Simulation summary

PBE predicts that La2O2Se (P-3m1) (-2% biaxial strain in the (0001) plane) has a wavenumber of the lowest-lying optical phonon at the Brillouin zone centre (negative if imaginary) of 99.43 cm^-1. LDA predicts that hcp Ag (P63/mmc) (-3% biaxial strain in the (0001) plane) has a wavenumber of the lowest-lying optical phonon at the Brillouin zone centre (negative if imaginary) of 64.78 cm^-1. PBE predicts that NiCoVSi6 (I4mm, no. 107) (+1% biaxial strain parallel to (001)) has a strain perpendicular to the (001) plane of -1.005 %. PET-OMAD-S (machine-learned potential) predicts that CuAgZr4 (C2/m, no. 12) (+2.25% uniaxial deformation along [010]) has a volume per atom of 20 Å^3/atom. When unstrained SiC (6H, P63mc) is measured, the hole mass is 1 m_e (single overall value). GFN1-xTB (tight binding) gives 15R-SiC (R3m) (+1% uniaxial strain along [0001], other dimensions held) a directionally averaged hole effective mass (harmonic mean) of 0.994 mₑ, an energy relative to the unstrained structure of 1.583 meV per atom and a stress along the uniaxial loading direction (positive for tension) of 4.435 GPa. r2SCAN predicts that SiGe5N8 (Cc) (-0.8% biaxial strain in the (001) plane) has an energy relative to the unstrained structure of 1.882 meV per atom and an average in-plane stress (tensile positive) of -3.174 GPa. LDA gives VTaN2 (P-6, no. 174) (at 1.5 GPa) an electronic density of states near the Fermi level (within about 0.4 eV) of 0.219 states/eV per atom. PBEsol predicts that Be2Mg2TeSe3 (R3m, no. 160) has an effective mass of electrons of 0.20 mₑ. PBE+D3(BJ) gives Cd2AsCl (R3m, no. 160) (remark: without LO-TO splitting) a maximum zone-center phonon frequency (no LO-TO splitting) of 196 cm^-1. Experiment gives unstrained SnSrLi2S4 (I-42m) a volume of 21.94 Å³/atom (296 K, diffraction). PBE+D3(BJ) predicts that SnSrLi2S4 (I-42m, no. 121) (+2.4% uniaxial deformation along [100]) has a volume per atom of 22 Å^3/atom. LDA predicts that LiGa3 (Pm-3m, no. 221) has a wavenumber of the lowest-lying optical phonon at the Brillouin zone centre (negative if imaginary) of 94.31 cm^-1. LDA gives VRb2PAs (Immm, no. 71) (at 3 GPa) a density of states at the Fermi level of 0.401 states/eV per atom, a spin polarization near E_F of 32.05 % and a highest spin moment of any atom of 1.983 μ_B. PBEsol predicts that Ni2PtFe2 (Cm, no. 8) (+3% biaxial strain parallel to (001)) has a volume per atom of 12 Å^3/atom. PBEsol gives SnZnPSb (I2_12_12_1, no. 24) a volume per atom of 26 Å^3/atom. As measured, BiNaO3 (R-3) at ambient pressure has a density of 6.5 g/cm³ (given as relative density). As measured, BiNaO3 (ilmenite, R-3) at ambient pressure has a = 5.567, c = 15.989 Å (powder neutron diffraction). PBE predicts that ilmenite-type BiNaO3 (at 6 GPa) has a cell length a of 5.583 Å, a lattice constant c of 15.32 Å, a ρ of 6.742 g cm⁻³, a mean NN distance of 2.138 Å, a smallest first-neighbour distance of bismuth of 2.100 Å and a d_max from Bi to its first coordination shell of 2.166 Å. SevenNet-0 (machine-learned potential) gives MoNbTiN3 (P3m1, no. 156) an elastic constant C44 of 89.53 GPa, a ν (Hill average) of 0.393, a polycrystalline longitudinal sound velocity of 6.112 km/s, a transverse sound velocity v_t of the polycrystalline aggregate of 2.570 km/s and a θ_D from elastic constants of 397.8 K.